Simulation summary

Compound, Symmetry, experiment, Method, Result
Ba3Nb2O9Sr, No. 176, -, DFT (r2SCAN), density 5.56 g/cm^3; decomposition energy (negative if stable) -28 meV/atom; cohesive energy 6.27 eV/atom
MnFe4Si3, Im-3m, "MnFe4Si3 (alloy, P63/mcm): saturation moment per atom = 0.9523 μB (20 K, vibrating-sample magnetometry)", DFT (r2SCAN), max. atomic moment 2.76 μB; magnetization 0.42 T; absolute spin polarisation at the Fermi level 100 %; min(E_non-FM) − EFM 62 meV per magnetic atom
CaRu2As2, I4/mmm, -, r2SCAN+rVV10, average volume per atom 17.9 A^3/atom
MgNiO2, R-3m, -, hybrid DFT (HSE06), calculated VBM–CBM gap 5.15 eV